DFT results

| crystal | symmetry | case | method | result | observed |
|---|---|---|---|---|---|
| rubidium ozonide(010) surface | P2₁/c, no. 14 | d_slab = 8.5 Å | PBEsol | mean distance to the nearest neighbour 1.713 Å; distance between the film's outermost nuclei 6.819 Å; shortest distance between two atoms 1.318 Å | - |
| hafnium triselenide | P2₁/m, no. 11 | - | HISS+SOC | theoretical widest gap near the Fermi level 1.132 eV; theoretical gap between filled and empty levels 1.132 eV | band gap 1.02 eV |
| GaAlP₂ | Pmm2, no. 25 | neutral Al-on-Ga antisite (Al_Ga) (site 2 of 2), 48-atom supercell, referenced to the pure elements | MACE-MPA-0 (machine-learned potential) | formation energy -0.39 eV | - |
| NaCd₂InS₄ | I4̄2m, no. 121 | neutral In-on-Na antisite (In_Na), 32-atom supercell, referenced to the pure elements | SevenNet-0 (machine-learned potential) | formation energy 1.30 eV | - |